Simulation summary

CHGNet 0.3.0 (machine-learned potential) run on trigonal yttrium scandium aluminum oxide (YScAl₂O₆) in P3̄m1 finished: cell volume per atom = 11.3 Å3/atom
PBE+D3 run on monoclinic ordered In₀.₁₂₅Ga₀.₈₇₅Se₀.₅S₀.₅ in Cm, +1% axial strain in the [010] direction finished: cell volume per atom = 24.6 Å3/atom
SevenNet-l3i5 (machine-learned potential) run on rhombohedral titanium chromium oxide (TiCrO₃) in R32, under biaxial strain of +1% in the (0001) plane finished: cell volume per atom = 11.2 Å3/atom
PW91 run on monoclinic ordered Sb₂Se₀.₅Te₂.₅ in C2/m finished: cell volume per atom = 33.4 Å3/atom
PET-OMat-S (machine-learned potential) run on trigonal Ti₃Ta₃C₄Si₂ in P3m1, under biaxial strain of -1.6% in the (0001) plane finished: cell volume per atom = 12.3 Å3/atom
optB88-vdW run on orthorhombic AlB₇P₈ in Imm2, 0.5 GPa finished: cell volume per atom = 17.2 Å3/atom
PET-OMat-S+D3(BJ) (machine-learned potential) run on tetragonal ordered Cs₀.₅Rb₀.₅SrI₃ in P4/mmm finished: cell volume per atom = 51.5 Å3/atom
PBE+D3(BJ) run on rhombohedral MgSiN₂ in R3̄m finished: cell volume per atom = 8.4 Å3/atom
DFT (r2SCAN) run on NiAs-type MgTe in P63/mmc, +2% biaxial strain in the (10-10) plane finished: cell volume per atom = 27.0 Å3/atom; vs experiment: unstrained MgTe (P63mc): volume = 33.00 Å³/atom (diffraction)
DFT (LDA) run on pyrochlore Y₂Ru₂O₇ finished: cell volume per atom = 11.3 Å3/atom
DFT-PBE run on orthorhombic chromium nickel phosphide (CrNiP) in Pnma finished: cell volume per atom = 11.7 Å3/atom
DFT-PBE run on Li2In3Sn2Pb in Pmmm finished: cell volume per atom = 24.9 Å3/atom
DFT-PBE run on rhombohedral NaH₆SO₆F in R3 finished: cell volume per atom = 8.6 Å3/atom
DFT-PBE run on cubic barium tantalum oxide (BaTaO₃) in Pm3̄m finished: cell volume per atom = 14.0 Å3/atom
DFT (LDA) run on trigonal tin platinum sulfide (SnPtS₄) in P3̄m1 finished: cell volume per atom = 19.1 Å3/atom
DFT-PBEsol run on orthorhombic ordered Zr₀.₅Ti₀.₅Si in Pmc2₁, under biaxial strain of -2.4% in the (001) plane finished: cell volume per atom = 15.6 Å3/atom
PW91 run on cubic ordered CsI₀.₇₅Br₀.₂₅ in Im3̄m, 3 GPa finished: cell volume per atom = 40.5 Å3/atom
DFT-PBE run on trigonal thallium lithium iron fluoride (Tl₂LiFeF₆) in P3̄m1 finished: cell volume per atom = 16.4 Å3/atom
DFT-PBE run on cubic ordered Sn₀.₅Si₀.₅O₂ in F4̄3m finished: cell volume per atom = 22.8 Å3/atom
revPBE+D3(BJ) run on monoclinic ordered CdS₀.₅Se₀.₅ in Cm, Cm chemical order, 50% hetero-pairs finished: cell volume per atom = 26.8 Å3/atom
DFT (LDA) run on CuSbSe2 in R3m finished: cell volume per atom = 24.6 Å3/atom
DFT-PBE run on tetragonal Cu-Al compound CuAl₃ in P4/mmm finished: cell volume per atom = 15.1 Å3/atom
DFT-PBE run on O3-type NaCoO₂ finished: cell volume per atom = 9.6 Å3/atom
rigid-ion Morse (force field) run on rutile SnO2 in P42/mnm finished: cell volume per atom = 12.0 Å3/atom; vs experiment: volume = 11.92 Å³/atom (diffraction)